* GaIn5P3As3 (space group Cm, monoclinic), neutral missing indium atom (v_In) (site 3 of 5), 36-atom simulation cell: AK13 theoretical widest gap near the Fermi level 1.195 eV, theoretical gap between filled and empty levels 0.000 eV
* TiO2-II, platinum substituting for titanium (Pt_Ti), substitution level 1/8: hybrid DFT (HSE06) theoretical widest gap near the Fermi level 3.142 eV, theoretical gap between filled and empty levels 3.142 eV; vs lab value: TiO2 (Pbcn): band gap = 3.18 eV (powder, nanostructure, valence-loss EELS and UV-VIS diffuse reflectance)
* Ca2SrTe3 (space group P-3m1, trigonal), phosphorus substituting for tellurium (P_Te) (next to 6 Ca), P doping level: 8.33%: DSH (remark: doubtful: the run may have ended in a false, metastable or unconverged electronic or spin state) theoretical widest gap near the Fermi level 2.094 eV, theoretical gap between filled and empty levels 0.000 eV, net spin moment of the cell 0.500 μB
* Cd3MgTe4 (space group P-43m, cubic), antimony substituting for tellurium (Sb_Te), substitution level 1/16: BLYP theoretical widest gap near the Fermi level 0.911 eV, theoretical gap between filled and empty levels 0.000 eV